Task: estimate the PET-OMat-S+D3(BJ) (machine-learned potential) result for rhombohedral BiTaC2 (space group R3m, No. 160) (remark: without LO-TO splitting).
Answer: top zone-centre optical mode 740 cm^-1

Q: What does rigid-ion Morse (force field) give for TiSnSi2O8 (space group P3) (remark: without LO-TO splitting)?
A: The top zone-centre optical mode is 1056 cm^-1.

Q: What does r2SCAN give for BaSrTi2O6 (space group Amm2) (remark: without LO-TO splitting)?
A: The top zone-centre optical mode is 722 cm^-1.

Q: What does PBEsol give for trigonal Sc2GaN3 (space group P-3m1, No. 164) (remark: without LO-TO splitting)?
A: The top zone-centre optical mode is 648 cm^-1.

Q: What does r2SCAN give for α-nickel(II) sulfide (-1.2% (0001) biaxial strain) (remark: without LO-TO splitting)?
A: The top zone-centre optical mode is 297 cm^-1.
In experiments on unstrained NiS (R3m), the highest zone-centre phonon is 370 cm⁻¹ (Raman).

Q: What does PET-OMat-S (machine-learned potential) give for cubic MoRuSi (space group F-43m, No. 216) (remark: without LO-TO splitting)?
A: The top zone-centre optical mode is 305 cm^-1.

Q: What does Stillinger-Weber (force field) give for trigonal Zn6SeS2Te3 (space group P31m, No. 157) (+0.8% (0001) biaxial strain) (remark: without LO-TO splitting)?
A: The top zone-centre optical mode is 407 cm^-1.

Task: estimate the PBE+D3(BJ) result for hexagonal WMoS2Se2 (space group P-6m2, No. 187) (under an applied pressure of 8 GPa) (remark: without LO-TO splitting).
Answer: top zone-centre optical mode 474 cm^-1

Task: estimate the PBE result for tetragonal InGaN2 (space group P-4m2, No. 115) (under +1.8% shear between [110] and [001]) (remark: without LO-TO splitting).
Answer: top zone-centre optical mode 588 cm^-1

Q: What does MACE-MPA-0 (machine-learned potential) give for tetragonal Ba2ZrNbO6 (space group P4/mmm, No. 123) (remark: without LO-TO splitting)?
A: The top zone-centre optical mode is 586 cm^-1.

Q: What does PET-OMat-S (machine-learned potential) give for trigonal TaCrAl10 (space group P312, No. 149) (remark: without LO-TO splitting)?
A: The top zone-centre optical mode is 382 cm^-1.

Q: What does EAM (force field) give for trigonal Ti2TaCu3 (space group P3m1, No. 156) (remark: without LO-TO splitting)?
A: The top zone-centre optical mode is 269 cm^-1.